Computed values

Zn11SnTe8Se4 (P1) was studied in r²SCAN, where its bulk modulus equals 47 GPa.
Within r²SCAN, GdSi23O47F (P1) is found to have a bulk modulus of 40 GPa.
Within r²SCAN, the (10-11) surface of RbDyTe2 (R-3m) is found to have a surface energy of 0.40 J/m2.
Within GGA-PBEsol, Sc2Zr3MoN6 (C2/m) is found to have a density of 6.72 g/cm³, an energy above competing phases of 29 meV/atom and a states at Fermi level of 0.28 per eV per atom.
Pd6InBi11 (Pmm2) was studied in r²SCAN, where its volume equals 25.9 Å³/atom.
Within r²SCAN, Mn2FeAlC (P4/mmm) is found to have a density of 5.69 g/cm³, an energy above competing phases of 38 meV/atom, a cohesive energy of 4.60 eV/atom and a states at Fermi level of 0.32 per eV per atom.
Within HSE, Cu3PSe3S (Pmn2_1) is found to have a calculated band gap of 1.39 eV.
Hf2NSe2 (R-3m) was studied in vdW-DF-cx, where its net magnetic moment equals 0.00 μB/atom.
Within r²SCAN, Ti2Co2GeTe (Pmc2_1) is found to have a formation energy of -0.41 eV/atom.
The (0001) surface of Ti4Ag2SiC2 (P6_3/mmc) was studied in r²SCAN, where its surface energy equals 0.84 J/m2.
AgF3 (P3221) was studied in r²SCAN, where its net magnetic moment equals 0.00 μB/atom.
Within r²SCAN, ThFeCoAl (Pmma) is found to have a largest atomic moment of 2.75 μB, a magnetisation of 0.59 T, a size of the spin polarisation at Fermi level of 13 % and a lead of parallel spins over the best other order of 12 meV per magnetic atom.
lanthanum lutetium oxide (Ibca) was studied in an estimate of Ce³⁺'s light (r²SCAN+U ΔSCF and a learned potential's force constants, scaled to measurement), where its estimated energy of Ce³⁺'s 5d-4f emission equals 1.84 eV.
Within r²SCAN, orthorhombic-I hafnium oxide (Pbca) is found to have a formation energy of -3.79 eV/atom. As measured, HfO2 (phase not stated) has a formation enthalpy of -3.8476 eV/atom.
magnesium orthogermanate (Imma) was studied in r²SCAN+rVV10, where its volume equals 10.2 Å³/atom. As measured, Mg2GeO4 (Fd-3m) has a volume of 10.01 Å³/atom (diffraction).
LiCa2ICl3F (P-1) was studied in r²SCAN+rVV10, where its volume equals 30.5 Å³/atom.
Within r²SCAN, the (010) surface of GaAs3O9 (P2_1/c) (remark: perhaps lowered by a distortion) is found to have a surface energy of 0.76 J/m2.
Within r²SCAN, HfTiMn2FeSi (Cmc2_1) is found to have a mean energy of a set of vacancies of 2.57 eV.
A H(i) center in Zr2ZnGa5 (I4/mmm) was studied in r²SCAN, where its binding energy of one added H atom equals -0.95 eV, its volume that one added H atom takes up equals 5.2 Å³ and its change of the cell's net moment with one H atom added equals 0.00 μB.
NaAg7MnGa7O8S8 (P1) was studied in HSE, where its calculated least direct gap equals 1.23 eV.
Cu14MgO16 (P-1) was studied in r²SCAN+U+rVV10, where its bulk modulus equals 124 GPa.
Within r²SCAN, calcium gallate (P2_1/m) is found to have a binding energy of a hydrogen-like donor of 40.29 meV, an orbital radius of a hydrogen-like donor of 14.2 Å and a static permittivity that screens a point charge of 12.5.
Within r²SCAN, GdCuO2 (R-3m) is found to have a largest atomic moment of 6.86 μB, a magnetisation of 0.00 T and a lead of parallel spins over the best other order of -4 meV per magnetic atom.
The (001) surface of V2GeSiAs2 (P-4m2) was studied in r²SCAN, where its work function equals 5.16 eV.
The (001) surface of K2Pd2V2OS7 (P2_1) was studied in r²SCAN+U+rVV10, where its ionization energy equals 4.91 eV.
Cu2CdGeSe3S (Cm) was studied in HSE, where its calculated least direct gap equals 1.02 eV.
The (100) surface of In18WN20 (Pmn21) was studied in r²SCAN, where its surface energy equals 1.45 J/m2.
Within r²SCAN+rVV10, Cs2Hf8NiBe7HgTe8 (P1) is found to have a net magnetic moment of 0.00 μB/atom.
Within r²SCAN, Sr3C4Te (C2/m) is found to have a shear modulus of 14 GPa and a Young's modulus of 38 GPa.
Within r²SCAN, Ba2Ru7O18 (P-1) is found to have a largest atomic moment of 1.20 μB and a magnetisation of 0.00 T.
PdSc2Te2 (I4/mmm) was studied in r²SCAN+rVV10, where its largest atomic moment equals 0.15 μB, its magnetisation equals 0.00 T, its size of the spin polarisation at Fermi level equals 0.00 % and its lead of parallel spins over the best other order equals -5.1 meV per magnetic atom.
Within r²SCAN+rVV10, Zn2RuCl6 (C2/m) is found to have a volume of 20.6 Å³/atom.